Computed values

Task: estimate the rMS-RPBEl result for Ta$_3$N (P$\bar{6}$m2).
Answer: formation energy per atom -0.32 eV per atom

Q: What does r2SCAN+D3(BJ) give for HfSnO$_4$ (I$\bar{4}$m2)?
A: The orientationally averaged electronic relative permittivity ε$_r$,∞ is 3.806, the orientationally averaged refractive index in the long-wavelength limit is 1.951 and the birefringence (n$_e$ − n$_o$) is 0.013.

Task: estimate the DFT-PBEsol result for Hf$_2$Ta$_2$CN$_3$ (Cmmm).
Answer: compression modulus 300 GPa

Q: What does DFT-HSE06 give for GeCu$_2$O$_4$ (Fddd) ((110) in-plane biaxial strain of +1%)?
A: The volume is 11.1 A^3/atom.

Task: estimate the DFT-PBEsol result for Ga3AlSbAs3 (Amm2).
Answer: v$_L$ (polycrystal) 4.735 km s⁻¹, isotropic aggregate V$_S$ 2.704 km s⁻¹ and elastic Debye temperature θ$_D$ 309.1 K

Task: estimate the WC result for Fe$_2$Ni$_3$Au (P4/mmm).
Answer: magnetic moment per atom 1.17 Bohr magnetons per atom

Q: What does r2SCAN+rVV10+SOC give for BeHg$_2$ZnTe$_4$ (Pmm2)?
A: The volume is 29.5 A^3/atom.

Q: What does rigid-ion Morse (force field) give for calcium orthostannate (Ca$_2$SnO$_4$) (Pbam)?
A: The volume is 13.2 A^3/atom.
In experiments on it, the volume is 13.02 Å³/atom (diffraction).

Task: estimate the DFT-r2SCAN result for CdHgSTe (R3m) ((10$\bar{1}$0) in-plane biaxial strain of -3.6%).
Answer: E(ε) − E(0) 15.92 meV atom⁻¹ and average in-plane stress (tensile positive) -2.358 GPa

Q: What does DFT-r2SCAN give for B$_4$N$_3$As (P3m1) ((0001) in-plane biaxial strain of -1.2%) (remark: doubtful: two programs disagree under PBEsol)?
A: The average in-plane stress (tensile positive) is -8.528 GPa.

Q: What does LMBJ give for TeSe$_2$ (C2/m) ((100) in-plane biaxial strain of -4.5%)?
A: The theoretical E$_g$^dir is 1.118 eV.

Task: estimate the DFT-PBEsol result for MoZn3 (Pm-3m).
Answer: density of states within about 0.2 eV of the Fermi energy 0.255 states/eV per atom and average band velocity magnitude at E$_F$ 5.152 10⁵ m/s

Q: What does BEEF-vdW give for Si$_2$CGe (Pmn2$_1$) (under uniaxial strain of -1.2% in the [010] direction)?
A: The volume is 15.1 A^3/atom.

Q: What does DFT-PBEsol give for AlGa$_3$P$_4$ (Amm2)?
A: The ω$_{max}$(Γ) of the simulation cell is 451.7 1/cm and the ΔH$_{mix}$ relative to AlP (P42/mnm) and GaP (P42/mnm) is 3.279 meV atom⁻¹.

Task: estimate the DFT-HSE06 result for RbNa$_2$H$_2$F (I4/mmm).
Answer: volume 18.3 A^3/atom

Task: estimate the DFT-PBEsol result for Y3SbTe2 (P-3m1).
Answer: in-plane ρ$_0$ × λ (⊥ c) 14.94 10⁻¹⁶ Ω m², ρλ product along [001] 16.12 10⁻¹⁶ Ω m², isotropic Poisson ratio (VRH) 0.296, v$_L$ (polycrystal) 4.167 km s⁻¹, isotropic aggregate V$_S$ 2.245 km s⁻¹ and elastic Debye temperature θ$_D$ 244.8 K

Task: estimate the PET-OMAD-S+D3(BJ) (machine-learned potential) result for Cs2GeClBr5 (I4mm) (remark: without LO-TO splitting).
Answer: ω$_{max}$(Γ) 273 1/cm

Q: What does HISS+SOC give for LaCu$_2$InO$_4$ (P$\bar{3}$m1) ((0001) in-plane biaxial strain of +3%)?
A: The volume is 16.4 A^3/atom.

Task: estimate the DFT-HSE06 result for HfMoGa (Imma).
Answer: theoretical band-gap energy 0.00 eV

Task: estimate the DFT-HSE06 result for CaCdOTe (P63mc).
Answer: lowest zone-center optical phonon frequency (negative if imaginary) 38.86 1/cm

Q: What does DFT-PBEsol give for InGaS$_2$ (P2$_1$/m) ((010) in-plane biaxial strain of +2.4%) (remark: without LO-TO splitting)?
A: The ω$_{max}$(Γ) is 406 1/cm.

Task: estimate the DFT-r2SCAN result for BaCaIn2Al2Te8 (P422) (-3% biaxial strain in the (001) plane).
Answer: E(ε) − E(0) 11.07 meV atom⁻¹ and average in-plane stress (tensile positive) -1.747 GPa

Q: What does r2SCAN+SOC give for VNbN2 (Pmm2)?
A: The formation energy per atom is -1.27 eV per atom.

Q: What does DFT-r2SCAN give for ramsdellite titanium dioxide (Pnma)?
A: The theoretical band-gap energy is 2.95 eV.
In the lab, TiO2 (TiO2(B)) shows a band gap of 3.0 eV (n-type).